formula & symmetry & measured & method & bulk modulus B [GPa] \\
\hline
RbNaB$_2$O$_4$ & P2$_1$/m & - & r²SCAN+rVV10 & 44 \\
pyrite-type CuS$_2$ & - & bulk modulus = 98.8 GPa (powder, X-ray diffraction to 7 GPa) & PBE & 77 \\